Formula; Space group; System; Theory; Remark; Result; experiment
HgCu2SiSe2S2; C2; -; G0W0 from r²SCAN (with r²SCAN's spin-orbit coupling added); -; "calculated smallest direct gap from G0W0 with spin-orbit coupling 0.78 eV; calculated energy difference between the lowest direct and fundamental quasiparticle gaps (G₀W₀ including spin–orbit coupling) 0.00 eV"; -
Sc2O5Te; P21/c; -; DD-r²SCANH with spin-orbit coupling; -; calculated energy gap 5.95 eV; -
CdAl2GeN4; Pmn21; (010) surface; r²SCAN; -; surface energy σ 1.70 J m⁻²; -
AlSiSe; R-3m; -; HSE06 with spin-orbit coupling; -; "ΔEg (smallest vertical gap minus band gap, HSE06 with SOC) 0.51 eV; SOC-induced band gap narrowing (HSE06) 0.01 eV"; -
(101)-oriented HgAg2SiTeSe3 surface; P1; -; r²SCAN+rVV10; -; surface energy σ 0.34 J m⁻²; -
Th-Ga compound ThGa2; P6/mmm; -; r²SCAN+rVV10; -; net magnetic moment μ 0.00 μ_B/atom; -
Mo-Pt compound MoPt2; Immm; (110) surface plane; RPBE; -; surface energy σ 1.75 J m⁻²; -
Sb2TeS2; Pnma; -; r²SCAN+rVV10; -; calculated energy gap 1.37 eV; -
lutetium rhodium carbide (LuRh3C); Pm-3m; (110) surface plane; r²SCAN+rVV10; -; work function 3.96 eV; -
yttrium silver telluride (Y2AgTe); R-3m; neutral Ag vacancy; r²SCAN+rVV10; -; net magnetic moment of the vacancy supercell relative to the pristine supercell 0.00 Bohr magnetons; -
Hf5Al3; P63/mcm; -; a learned potential, on slabs that it relaxed and DFT didn't; -; "average surface energy of the equilibrium crystal shape from slabs relaxed with a machine-learned potential rather than DFT 2.11 J m⁻²; fractional contribution of the dominant facet family to the Wulff surface area, using MLFF-relaxed rather than DFT-relaxed slabs 35 %; flatness of the equilibrium crystal shape from slabs relaxed with a machine-learning potential rather than DFT 1.078; elongation of the equilibrium crystal shape from slabs relaxed with a machine-learned potential rather than DFT 1; sphericity Ψ of the Wulff construction from slabs optimized with a machine-learned interatomic potential and not with DFT 0.98"; -
scandium cobalt iridium boride (Sc2CoIr5B2); P4/mbm; -; r²SCAN; -; net magnetic moment μ 0.05 μ_B/atom; saturation moment per atom 0.12 μB (polycrystal, Faraday balance)
cubic perovskite ZrSrO3; -; -; r²SCAN+rVV10; -; net magnetic moment μ 0.00 μ_B/atom; -
Cu4Se5S; Pmmn; neutral Cu vacancy; r²SCAN; -; net magnetic moment of the vacancy supercell relative to the pristine supercell 0.00 Bohr magnetons; -
(0001)-oriented SnTi3C2 MAX phase surface; P63/mmc; -; PET-MAD, on structures that it relaxed and DFT didn't; on the Ti side of (0001), next to Ti; "dissociation barrier of adsorbed H2O (MLIP, on MLIP-relaxed structures) 0.09 eV; transition-state energy for H2O dissociation (MLIP energies and geometries) -0.855 eV; dissociative adsorption energy of H2O with fragments on neighboring sites, relaxed and evaluated with a machine-learned potential -4.50 eV"; -
potassium silver vanadium sulfide (K2AgVS4); Fddd; -; r²SCAN; -; net magnetic moment μ 0.00 μ_B/atom; -
CaZn2F6; P-31m; -; r²SCAN+rVV10; -; "modulus of elasticity in shear 32 GPa; E 85 GPa"; -
(01-18)-oriented SrGa2O7B2 surface; R-3c; -; r²SCAN; -; ionisation energy 6.25 eV; -
ScInN2; Pna21; (120) surface; r²SCAN; -; surface energy σ 1.55 J m⁻²; -
strontium tantalum oxide (Sr2Ta2O7); Cmcm; -; HSE; -; enthalpy of formation -3.15 eV per atom; -
TaW2B4; Immm; -; r²SCAN; -; "modulus of elasticity in shear 219 GPa; E 543 GPa"; -
lead lanthanum iodide (PbLa3I3); I4132; (110) surface plane; r²SCAN; -; surface energy σ 0.38 J m⁻²; -
bixbyite Nd2O3; -; -; r²SCAN; -; average volume per atom 17.3 A^3/atom; volume 16.97 Å³/atom (diffraction)
Li-Sc-In compound Li2ScIn2; R-3m; -; r²SCAN; -; "density 4.51 g/cm³; signed distance to the hull of all other phases (positive above) 139 meV per atom; E_coh per atom 2.69 eV per atom; N(EF) 0.53 per eV per atom"; -